Simulation summary

BaZnSi2N4 [I-4] by DFT-r2SCAN -> volume 13 Å3/atom
InAlPAs [Pmm2] by PET-MAD-S 1.6 (machine-learned potential) -> volume 24 Å3/atom
beta-MoGe2 [I4/mmm], -2.4% [100] uniaxial strain by DFT-r2SCAN -> volume 15 Å3/atom; vs expt.: unstrained MoGe2 (Pnma): volume = 15.65 Å³/atom (diffraction)
Sn3Si5GeC3 [Cm], under biaxial strain of -3% in the (001) plane by r²SCAN+D3(BJ)-ATM -> volume 17 Å3/atom
AlB2-type ZrB2 [P6/mmm] by DFT-r2SCAN -> volume 10 Å3/atom; vs expt.: volume = 10.18 Å³/atom (diffraction)
InAl3SbAs3 [P3m1], -3% biaxial strain in the (10-10) plane by DFT-r2SCAN -> volume 25 Å3/atom
Mg4SSe3 [Pm-3m], -0.5% [001] uniaxial strain by PET-OMat-S (machine-learned potential) -> volume 20 Å3/atom
VNbC2 [R-3m] by AM05 -> volume 10 Å3/atom
Mg4ZnCd3Al4 [P-43m] by PET-OMAD-S (machine-learned potential) -> volume 21 Å3/atom
TiMo5 [Cmmm] by vdW-DF3-opt2 -> volume 15 Å3/atom
BeZn4STe4 [I-4] by MACE-MPA-0 (machine-learned potential) -> volume 26 Å3/atom
CsCuC2 [P4/mmm] by SCAN -> volume 28 Å3/atom
MgAg3 [I4/mmm] by EAM (force field) -> volume 18 Å3/atom; vs expt.: MgAg3 (Pm-3m): volume = 17.34 Å³/atom (diffraction)
AgCu2SbO4 [I-42m] by B1WC -> volume 13 Å3/atom
TiV2Co6Sn3 [Immm] by DFT-PBEsol -> volume 13 Å3/atom
Hf2GaN [P63/mmc] by PET-OMAD-S (machine-learned potential) -> volume 15 Å3/atom